Computed values

| compound | space group | case | method | remark | result | measured |
|---|---|---|---|---|---|---|
| monoclinic perovskite MnBiO3 | C2/c | - | r2SCAN+rVV10 | without LO-TO splitting | highest optical phonon frequency at Γ 558 1/cm | highest zone-centre phonon 637.4 cm⁻¹ (300 K, Raman scattering) |
| BaLiB9O15 | R-3c | - | optB86b-vdW | - | formation energy -2.6 eV/atom | - |
| rock-salt EuO | - | - | r2SCAN+rVV10 | - | cohesive energy E_coh 5.74 eV/atom | - |
| antifluorite Li2Se | Fm-3m | - | HSE06+D3 | - | formation energy -1.5 eV/atom | formation enthalpy -401.8 kJ/mol |
| Ca2N | R-3m | - | BLYP | - | volume per atom 25 Å³ per atom | volume 24.02 Å³/atom (298 K, diffraction) |
| pyrochlore Ti2Y2O7 | - | - | r2SCANh | - | formation energy -3.7 eV/atom | formation enthalpy -3.65 eV/atom (298 K) |
| tetragonal BiOBr | - | after r2SCAN+rVV10 structural relaxation | B3LYP | it relaxed far from the starting structure | theoretical E_g^dir 3.70 eV | smallest direct gap 3.0 eV (293 K, optical absorption) |
| B1 SrTe | - | - | BEEF-vdW | - | B_0 31 GPa | bulk modulus 40 GPa (powder, high-pressure X-ray diffraction) |
| orthorhombic PtSi | Pnma | - | rev-vdW-DF2 | - | formation energy -0.6 eV/atom | formation enthalpy -120 kJ/mol (298.15 K) |
| orthorhombic BaBr2 | - | - | DFT-HSE06 | - | theoretical band gap 5.5 eV | - |
| InCsTe2 | C2/c | - | optB86b-vdW | - | theoretical band gap 1.4 eV | InCsTe2 (I4/mcm): band gap 2.16 eV |
| CaZnOS | P63mc | - | HSEsol | - | theoretical band gap 4.0 eV | optical gap 4.5 eV (the peak of the host exciton's band, not its onset, at 10 K, by luminescence excitation spectroscopy, on a powder) |
| L12 Rh3Ta | - | - | r2SCAN0 | - | formation energy -0.9 eV/atom | - |
| AgVO8I2 | Pccn | - | revPBE+D3 | - | theoretical band gap 1.4 eV | - |
| K3YF6 | P21/c | - | vdW-DF-cx | - | volume per atom 19 Å³ per atom | - |
| chalcopyrite InLiTe2 | - | - | r2SCAN+D3 | - | volume per atom 33 Å³ per atom | - |
| cubic ZrO2 | Fm-3m | - | r2SCAN0 | - | volume per atom 11 Å³ per atom | volume 10.99 Å³/atom (diffraction) |
| rock-salt SrS | - | - | SCAN | - | theoretical E_g^dir 3.37 eV | smallest direct gap 4.83 eV (NaCl type, single crystal, 2 K, direct gap at X point) |
| Pb2V3O18Se5 | Pnma | - | r2SCAN0 | - | volume per atom 15 Å³ per atom | volume 14.74 Å³/atom (293 K, diffraction) |
| Cu4O3 | I41/amd | - | AM05 | - | volume per atom 12 Å³ per atom | volume 12.09 Å³/atom (diffraction) |
| BiSbTeSe2 | R3m | - | r2SCAN+D4 | - | low-frequency dielectric constant 77 | BiSbTeSe2 (alloy, R-3m): static permittivity 200 (in the basal plane, Drude-Lorentz fit of far-infrared reflectivity) |
| Ag2Gd | I4/mmm | - | revPBE+D3 | - | formation energy -0.3 eV/atom | - |
| MgZn2-type Al2Hf | - | - | B3LYP | - | volume per atom 17 Å³ per atom | - |
| orthoferrite YbFeO3 | Pnma | - | HSEsol | of the electrons alone, at long wavelengths | refractive index (RI) 2.27; optical birefringence 0.0430 | size of the birefringence 0.042 (orthorhombic perovskite, at 633 nm) |